Crystal, Symmetry, System, Method, Remark, Result, experiment
orthorhombic In2NiIr2Ti3Mg, "Amm2, no. 38", -, GGA-PBEsol, -, lowest optical phonon frequency at Γ (imaginary shown as negative) 73.53 1/cm, -
tetragonal PdCoSi, "P4/nmm, no. 129", -, MS-PBEl, -, cell volume per atom 12.4 Å3/atom, -
tetragonal HfCdF6, "P4/mmm, no. 123", "P4/mmm configuration, 67% heteroatomic pairs", MS2, doubtful: it includes the strain energy of another functional's geometry, relative energy vs. Fm-3m ordering 55.93 meV per atom, -
orthorhombic Be4CdS3Te2, "Imm2, no. 44", [001]–[100] shear strain: +3.38%, LAK, -, electron effective mass m* 0.63 m_0, -
spinel Cr2CuTe4, -, ↑↑↓↓ spin order, HSE, -, net spin moment 0.00 μ_B/atom, "Cr2CuTe4 (spinel, Fd-3m): saturation moment per atom = 0.704 μB (4 K)"
monoclinic Pd3Cu2AuPt2, "C2/m, no. 12", -, SevenNet-l3i5 (machine-learned potential), -, cell volume per atom 15.1 Å3/atom, -
monoclinic In2O3, "C2/m, no. 12", at 4 GPa, HSE, -, theoretical bandgap energy 2.18 eV, "In2O3 (bixbyite, Ia-3) at ambient pressure: band gap = 2.93 eV"
trigonal ordered BiIn0.5Ga0.5CO, "P3m1, no. 156", in the Y2InGaC2O2 lattice, GGA-PBEsol, -, C13 158.4 GPa; C33 266.9 GPa; C44 22.19 GPa; Poisson's ratio (Hill) 0.407; longitudinal wave speed cL in a polycrystal 4.999 km/s; vt (polycrystal) 1.977 km/s, -
BeMg3TeS3, Amm2, -, GGA-PBEsol, -, bulk modulus 57 GPa, -
Tl-2212 (Tl2Cu2CaBa2O8), -, at 8 GPa, GGA-PBEsol, -, cell volume per atom 13.5 Å3/atom, Tl2Cu2CaBa2O8 (I4/mmm) at ambient pressure: volume = 14.52 Å³/atom (diffraction)
Rb2TaNbO6, Imm2, +3.38% shear strain between [010] and [100], GGA-PBEsol, -, electron effective mass m* 0.48 m_0, -
hexagonal Pd2Ge3, "P6_3/mmc, no. 194", -, WC, -, N(E) within ~0.2 eV of EF 0.348 states/eV per atom, -
tetragonal Ni5Pd3, "P4/mmm, no. 123", -, r²SCAN, -, N(E) within ~0.2 eV of EF 1.326 states/eV per atom; DOS spin polarization near EF -78.01 %; largest local magnetic moment (spin contribution) 0.863 μ_B, -
monoclinic GeH4, "C2/c, no. 15", -, evGW@r2SCAN, -, theoretical bandgap energy 3.89 eV, -
tetragonal AlNi2Mg, "P4/mmm, no. 123", -, DFT-LDA, -, cell volume per atom 12.3 Å3/atom, -
C6H10O6, C2, at 6 GPa, evGW0@r2SCAN, -, theoretical bandgap energy 7.84 eV, -
trigonal ordered Cd0.5Zn0.5Te, "P3m1, no. 156", -, r²SCAN, -, theoretical minimum direct band gap 1.270 eV, -
orthorhombic PtLa4Se3, "Cmmm, no. 65", -, GGA-PBEsol, -, heat of formation -1.76 eV per atom, -
monoclinic AlGaIn4N3As3, "Cm, no. 8", at 15 GPa, r²SCAN, doubtful: the cell's symmetry or starting geometry may have kept it from a lower structure, density 7.015 g/cm^3; average nearest-neighbor distance ⟨dNN⟩ 2.075 angstrom; minimum distance from N to its nearest neighbors 1.852 angstrom; longest N–X distance (X = first-shell neighbor) 2.176 angstrom; (V − V0)/V0 -16.98 %, -
trigonal ordered In0.5Al0.5BP2, "P3m1, no. 156", -3% (0001) biaxial strain, GGA-PBEsol, -, "N(E) within ~0.2 eV of EF 0.251 states/eV per atom; strain-induced change in total energy 19.12 meV per atom; average in-plane normal stress (+ tensile, − compressive) -5.931 GPa", -
trigonal CoCdCsH6, "P312, no. 149", at 9 GPa, AM05, -, electron effective mass m* 0.82 m_0, -
tetragonal RuSrBa2S6, "I4/m, no. 87", at 3 GPa, r²SCAN, "doubtful: the average over energy may be far from the value at the Fermi level itself, and can even change the other way", N(E) within ~0.2 eV of EF 0.337 states/eV per atom, -
monoclinic ordered In0.125Al0.875As0.875P0.125, "Cm, no. 8", -3% (100) biaxial strain, r²SCAN, -, theoretical bandgap energy 1.34 eV, -
tetragonal Hg4Au, "I4/mmm, no. 139", in the AuAg4 lattice, HSE, -, N(E) within ~0.2 eV of EF 0.284 states/eV per atom, -
orthorhombic Mo2WNbSe8, "Imm2, no. 44", -, rev-vdW-DF2, -, cell volume per atom 20.8 Å3/atom, -
rhombohedral Li5NaS6, "R32, no. 155", -, MVS, -, hole effective mass (harmonic mean over directions) 0.755 m_0, -
C7H3ClN2O2, P-1, at 1.5 GPa, r2SCAN+D3(BJ), -, longest H–X distance (X = first-shell neighbor) 1.082 angstrom; (V − V0)/V0 -8.994 %, -
rhombohedral MoTi3C3N, "R3m, no. 160", -2.25% (10-10) biaxial strain, mBEEF, -, N(E) within ~0.2 eV of EF 0.353 states/eV per atom, -
orthorhombic Cd3Ti5, "Cmmm, no. 65", -, PET-MAD-S 1.6 (machine-learned potential), -, cell volume per atom 18.1 Å3/atom, -
Ge3SiC2, Imm2, -, OFR2, doubtful: it includes the strain energy of another functional's geometry, heat of formation 0.83 eV per atom, -
tetragonal HfSiO4, "I4_1/amd, no. 141", -, r²SCAN, doubtful: the result may have an error that comes from the set-up or the analysis, electron effective mass m* 3.40 m_0, -
AgBC4PN3, R3m, -2.4% uniaxial strain along [11-20], HSE, -, cell volume per atom 20.8 Å3/atom, -